Simulation summary

| crystal | space group | system | method | remark | ω_max(Γ) [cm^-1] | measured |
|---|---|---|---|---|---|---|
| kotulskite (PdTe) | P6₃/mmc | ε_[0001] = -0.75%, uniaxial | DFT-r2SCAN | without LO-TO splitting | 173 | - |
| Zr3TiO8 | P-43m | +1.6% biaxial strain in the (001) plane, other dimensions held | DFT-PBEsol | without LO-TO splitting | 707 | - |
| LuZn2In | Fm-3m | - | DFT-HSE06 | without LO-TO splitting | 148 | - |
| wurtzite ZnSe | - | ε_[112̄0] = +1%, uniaxial | DFT-r2SCAN | without LO-TO splitting | 213 | unstrained ZnSe (zinc blende, F-43m): highest zone-centre phonon = 205 cm⁻¹ (powder, 300 K, Raman scattering) |
| ZrNb₃C₃ | R3m | - | DFT-PBEsol | without LO-TO splitting | 666 | - |
| Pb4HgS5 | R-3m | - | DFT-HSE06 | without LO-TO splitting | 243 | - |
| rocksalt SrO | Fm3̄m | - | DFT-r2SCAN | without LO-TO splitting | 214 | highest zone-centre phonon = 224 cm⁻¹ |
| PbAg₂SiS₃Se | P1 | - | DFT-r2SCAN | without LO-TO splitting | 500 | - |